According to CAM-B3LYP, oxygen-site phosphorus (next to 1 Ga and 2 Ge) in α-Ga4GeO8 [C2/m] (1 of 24 replaced) has a calculated largest energy gap near the Fermi level of 5.058 eV, a calculated energy separation between the highest filled and lowest empty states of 5.058 eV, a cell spin magnetic moment of 1 μB and a highest spin moment of any atom of 0.462 μB.
In the lab, Cu2ZnI4 (I-42m) shows a band gap of 3.1 eV (film, optical absorption). At the HSE06 level, Cd substituting for Zn in Cu2ZnI4 [P-42m] (1 in 4) shows a calculated largest energy gap near the Fermi level of 2.668 eV and a calculated energy separation between the highest filled and lowest empty states of 2.668 eV.
At the r²SCAN+D3(BJ)-ATM level, monoclinic Cs3Y3Zn3BiSe8 [Cm] (intermediate pair) shows a calculated largest energy gap near the Fermi level of 1.643 eV and a calculated energy separation between the highest filled and lowest empty states of 0.000 eV.
According to HSE06, monoclinic Ge8SSe3Te4 [Pm] has a calculated largest energy gap near the Fermi level of 0.833 eV and a calculated energy separation between the highest filled and lowest empty states of 0.833 eV.